First-principles data

## CrNi5 [No. 65]
OFR2 results
total magnetic moment per atom: 0.58 μ_B/atom

## MnC2 [No. 191], lattice fixed to that of MnB2
r²SCAN results
total magnetic moment per atom: 0.00 μ_B/atom

## Mg3Mn2HgTe6 [P3m1]
r2SCAN+rVV10 results
remark: not the ground state
total magnetic moment per atom: 0.83 μ_B/atom

## ordered Ba0.5Ca0.5VNiSb2 [No. 21]
r2SCAN+rVV10 results
total magnetic moment per atom: 0.32 μ_B/atom

## Co2Ni [No. 164]
vdW-DF2 results
total magnetic moment per atom: 1.29 μ_B/atom

## VGe2 [P6222], on the lattice of TiGe2
GGA-PBEsol results
remark: doubtful
total magnetic moment per atom: 0.04 μ_B/atom

## Gd3TiO [No. 115]
GGA-PBEsol results
remark: doubtful
total magnetic moment per atom: 0.00 μ_B/atom

## GdCuO2 [No. 194], under an applied pressure of 4.5 GPa
EV93 results
total magnetic moment per atom: 1.75 μ_B/atom

## Ti5MoN6 [No. 189]
r²SCAN results
total magnetic moment per atom: 0.28 μ_B/atom

## IrNi5 [Cmmm], -2.25% biaxial strain in the (010) plane
LDA results
total magnetic moment per atom: 0.29 μ_B/atom

## LaMn2Si2 [No. 139]
TM results
total magnetic moment per atom: 0.75 μ_B/atom
measured: net moment 0.688 μB/atom (give or take 0.08, the ferromagnetic component of a canted order, at 3 K, by neutron diffraction, on a powder)

## FeSbO4 [No. 65]
r²SCAN results
total magnetic moment per atom: 0.83 μ_B/atom

## Fe2Co [No. 164], +3% biaxial strain in (0001), no Poisson relaxation
r²SCAN results
total magnetic moment per atom: 2.46 μ_B/atom

## CoPt5Cu6 [No. 189]
r²SCAN results
total magnetic moment per atom: 0.19 μ_B/atom

## NbVBr6 [No. 139]
r²SCAN results
total magnetic moment per atom: 0.00 μ_B/atom

## Sr2CuI6 [No. 12]
r²SCAN results
total magnetic moment per atom: 0.10 μ_B/atom

## RuAg3 [P-6m2], on the lattice of RuRh3
HISS results
remark: doubtful
total magnetic moment per atom: 0.32 μ_B/atom

## Ni2SnPbO6 [No. 146]
PBEsol+SOC results
total magnetic moment per atom: 0.40 μ_B/atom

## Fe3IrN [No. 221]
rev-vdW-DF2 results
total magnetic moment per atom: 1.52 μ_B/atom

## Ag4RhNi [No. 97]
HSE12s results
total magnetic moment per atom: 0.30 μ_B/atom

## RuCu2Ag [No. 216]
LDA+SOC results
total magnetic moment per atom: 0.29 μ_B/atom

## L12 NiPt3
r2SCAN-L results
remark: doubtful
total magnetic moment per atom: 0.37 μ_B/atom

## CsCl-type CoFe, -1% (111) biaxial strain
r²SCAN results
total magnetic moment per atom: 2.40 μ_B/atom
measured: CoFe (Pm-3m): net moment 2.42 μB/atom (at room temperature, by vibrating sample magnetometry, on an annealed powder)

## GdCoSi3 [No. 42]
v2-sregTM results
total magnetic moment per atom: 1.38 μ_B/atom

## Fe2CuPt [No. 123]
GGA-PBEsol results
total magnetic moment per atom: 1.52 μ_B/atom

## Co8B3C [P422]
HSE results
remark: doubtful: it relaxed to a cell whose proportions differ from the given one's by over 8%
total magnetic moment per atom: 1.15 μ_B/atom

## Sc2CoPd [No. 123]
WC results
total magnetic moment per atom: 0.14 μ_B/atom

## FeAuF6 [R-3], +1.6% biaxial strain in the (10-10) plane
LDA+U results
total magnetic moment per atom: 0.38 μ_B/atom

## TaMo2CrN2 [No. 99]
LDA results
total magnetic moment per atom: 0.31 μ_B/atom

## Ni3Pd [No. 139]
GGA-PBEsol results
total magnetic moment per atom: 0.58 μ_B/atom
measured: Ni0.75Pd0.25 (alloy, Fm-3m): saturation moment per atom 0.59 μB

## Ir2Cu2Ni [No. 166]
GGA-PBEsol results
total magnetic moment per atom: 0.01 μ_B/atom

## Cu3Au-type Ni3Mn, lattice fixed to that of Ni3Pd
WC results
total magnetic moment per atom: 1.20 μ_B/atom
measured: unstrained Ni3Mn (Pm-3m): saturation moment per atom 1.015 μB (ordered, annealed 3 weeks at 470 C, extrapolated to infinite field and 0 K, specific magnetization)